Task: estimate the r2SCAN result for the Zr_Pt defect in Pt2Al3 in P-3m1 (1 in every 18 substituted).
Answer: lattice constant a 4.244 Å, c-axis length 5.219 Å, average distance from the impurity site to the 11 nearest atoms 2.833 Å and change in cell volume per atom 2.171 %

Task: estimate the r2SCAN result for the Ga_Sn defect in La4SnSb2 in I-42d (1 in every 4 substituted).
Answer: lattice constant a 9.717 Å, c-axis length 9.783 Å, average distance from the impurity site to the 8 nearest atoms 3.310 Å and change in cell volume per atom -0.766 %

Task: estimate the rev-vdW-DF2 result for SnPtS3Te in P3m1.
Answer: lattice constant a 3.667 Å and c-axis length 11.75 Å

Q: What does r2SCAN give for P substituting for Sn in stannite Cu2CdSnS4 in I-42m (1 in 4)?
A: The lattice constant a is 5.565 Å, the c-axis length is 10.75 Å, the average distance from the impurity site to the 4 nearest atoms is 2.249 Å and the change in cell volume per atom is -1.833 %.

Task: estimate the r2SCAN result for the Zn_Al defect in TaIrAl2 in P4/mmm (1 in every 16 substituted).
Answer: lattice constant a 2.921 Å, c-axis length 7.009 Å, average distance from the impurity site to the 13 nearest atoms 2.813 Å and change in cell volume per atom -0.093 %

Q: What does r2SCAN give for P substituting for C in SrMo2Si2C in P4/mmm (1 in 4)?
A: The lattice constant a is 4.290 Å, the c-axis length is 5.601 Å, the average distance from the impurity site to the 4 nearest atoms is 2.297 Å and the change in cell volume per atom is 3.847 %.

Task: estimate the r2SCAN+rVV10 result for SO3 (sulphur trioxide) in P2_1/c.
Answer: lattice constant a 6.057 Å, lattice constant b 4.031 Å and c-axis length 8.862 Å
Experimentally, it has a = 6.2, b = 4.06, c = 9.31 Å (X-ray diffraction, on the paper's own axes).

Q: What does r2SCAN give for Sn substituting for Al in Ag2GaAlSe4 in I-4 (1 in 4)?
A: The lattice constant a is 6.024 Å, the c-axis length is 11.18 Å, the average distance from the impurity site to the 4 nearest atoms is 2.690 Å and the change in cell volume per atom is 2.607 %.

Task: estimate the r2SCAN result for YAgSeTe in C2/m.
Answer: lattice constant a 7.968 Å, lattice constant b 4.606 Å, c-axis length 12.20 Å, calculated density 6.132 g/cm3, mean NN distance 2.814 Å and mean nearest-neighbour (NN) distance of selenium for a coordination number of 7 3.087 Å

Task: estimate the r2SCAN result for the Mo_Zr defect in Zr3Ti3Sn2Si in P-62m (1 in every 9 substituted).
Answer: lattice constant a 7.276 Å, c-axis length 3.831 Å, average distance from the impurity site to the 11 nearest atoms 3.028 Å and change in cell volume per atom -1.788 %

Task: estimate the PBEsol result for GdMn2Si2 in I4/mmm.
Answer: lattice constant a 3.855 Å, c-axis length 10.27 Å, calculated density 7.035 g/cm3, mean NN distance 2.469 Å and shortest interatomic distance 2.337 Å
Measurements on GdMn2Si2 (I4/mmm) find a = 3.948, c = 10.468 Å (powder X-ray diffraction).

Q: What does PBEsol give for DyHg in Pm-3m?
A: The lattice constant a is 3.688 Å, the calculated density is 12.02 g/cm3, the mean NN distance is 3.194 Å and the shortest interatomic distance is 3.194 Å.
Experimentally, it has a = 3.676 Å (CsCl type, 298 K).

Task: estimate the r2SCAN result for Ca3Ag3AsSb2 in P-62m.
Answer: lattice constant a 7.436 Å, c-axis length 4.487 Å, calculated density 5.891 g/cm3, mean NN distance 2.905 Å and shortest interatomic distance 2.869 Å

Q: What does r2SCAN+D3(BJ) give for Zn substituting for Ta (site 2 of 2) in 4Hb-TaS2 in P63/mmc (1 in 12)?
A: The lattice constant a is 3.356 Å, the c-axis length is 23.79 Å, the average distance from the impurity site to the 6 nearest atoms is 2.563 Å and the change in cell volume per atom is 0.980 %.

Q: What does r2SCAN give for the Na_Li defect in K2Li2RhO4 in C2/m (25% Na substitution)?
A: The lattice constant a is 12.14 Å, the lattice constant b is 3.285 Å, the c-axis length is 6.065 Å, the average distance from the impurity site to the 4 nearest atoms is 2.146 Å and the change in cell volume per atom is 6.850 %.

Q: What does r2SCAN give for the Bi_Zr defect (12-fold site) in Zr5Te4 in I4/m (1 in every 15 substituted)?
A: The lattice constant a is 11.00 Å, the c-axis length is 3.778 Å, the average distance from the impurity site to the 12 nearest atoms is 3.228 Å and the change in cell volume per atom is -0.104 %.

Q: What does HSE06 give for tetragonal silver thiogallate?
A: The lattice constant a is 5.770 Å and the c-axis length is 10.46 Å.
When AgGaS2 (I-42d) is measured, a = 5.755, c = 10.28 Å (chalcopyrite, 298 K).

Q: What does r2SCAN give for the Mg_In defect (site 4 of 6) in In6PAs4Sb in P3m1 (1 in every 18 substituted)?
A: The lattice constant a is 4.332 Å, the c-axis length is 21.35 Å, the average distance from the impurity site to the 4 nearest atoms is 2.650 Å and the change in cell volume per atom is -0.721 %.

Task: estimate the HSE06 result for Ag2O3 in Fdd2.
Answer: lattice constant a 10.45 Å, lattice constant b 12.76 Å, c-axis length 3.802 Å, calculated density 6.915 g/cm3, mean NN distance 1.960 Å and mean nearest-neighbour (NN) distance of silver for a coordination number of 4 1.997 Å
In the lab, it shows a = 10.49, b = 12.869, c = 3.664 Å (diffraction, on the paper's own axes) and a density of 7.084 g/cm³.

Q: What does PBEsol give for LiSrAs in Pnma?
A: The lattice constant a is 7.552 Å, the lattice constant b is 4.486 Å, the c-axis length is 7.999 Å, the calculated density is 4.154 g/cm3, the mean NN distance is 2.817 Å and the mean nearest-neighbour (NN) distance of arsenic for a coordination number of 9 is 2.999 Å.
Experimentally, it has a = 7.646, b = 4.516, c = 8.04 Å (295 K, diffraction, on the paper's own axes).

Task: estimate the r2SCAN result for AcCuTeO6 in P312.
Answer: lattice constant a 5.171 Å, c-axis length 5.408 Å, calculated density 6.818 g/cm3, mean NN distance 2.001 Å and shortest interatomic distance 1.927 Å

Q: What does r2SCAN give for Ti5Mo3C2N2 in C2?
A: The lattice constant a is 5.887 Å, the lattice constant b is 8.679 Å and the c-axis length is 5.945 Å.

Q: What does r2SCAN give for Hf4Ti3C3N4 in R3m?
A: The lattice constant a is 3.162 Å and the c-axis length is 53.80 Å.

Q: What does HSE06 give for the S_O defect (next to 4 Ba and 2 Sr) in Ba3SrO4 in Cmmm (6.25% S substitution)?
A: The lattice constant a is 7.784 Å, the lattice constant b is 11.04 Å, the c-axis length is 3.881 Å, the average distance from the impurity site to the 6 nearest atoms is 2.947 Å and the change in cell volume per atom is 3.349 %.

Task: estimate the r2SCAN result for MgScPt in P31m.
Answer: lattice constant a 7.077 Å and c-axis length 3.917 Å

Q: What does r2SCAN give for the Pt_Ca defect in Ca2Ta2O7 (calcium pyrotantalate) in Fd-3m (1 in every 8 substituted)?
A: The lattice constant a is 10.46 Å, the average distance from the impurity site to the 2 nearest atoms is 1.998 Å and the change in cell volume per atom is 0.082 %.

Task: estimate the r2SCAN result for the Zn_Cu defect in SrCu2O3 in Cmmm (1 in every 12 substituted).
Answer: lattice constant a 3.946 Å, lattice constant b 11.49 Å, c-axis length 3.505 Å, average distance from the impurity site to the 4 nearest atoms 1.964 Å and change in cell volume per atom 0.363 %

Q: What does r2SCAN give for the Bi_Sb defect in HgSb2 in P-3m1 (8.33% Bi substitution)?
A: The lattice constant a is 4.288 Å, the c-axis length is 5.709 Å, the average distance from the impurity site to the 6 nearest atoms is 3.144 Å and the change in cell volume per atom is 1.494 %.

Task: estimate the r2SCAN result for Zr4SnC2As in P-6m2.
Answer: lattice constant a 3.431 Å and c-axis length 13.60 Å

Q: What does r2SCAN give for the Ta_Hf defect (12-fold site) in Hf6VAs2 in P31m (1 in every 18 substituted)?
A: The lattice constant a is 7.364 Å, the c-axis length is 3.668 Å, the average distance from the impurity site to the 12 nearest atoms is 2.984 Å and the change in cell volume per atom is -0.650 %.

Q: What does PBEsol give for In2ZrCl6 in C2/m?
A: The lattice constant a is 12.11 Å, the lattice constant b is 7.019 Å, the c-axis length is 5.821 Å, the calculated density is 3.581 g/cm3, the mean NN distance is 2.602 Å and the lattice angle β of the conventional cell is 91.39 degrees.

Task: estimate the r2SCAN result for CaZn3F8 in Cm.
Answer: lattice constant a 12.44 Å, lattice constant b 3.901 Å and c-axis length 6.498 Å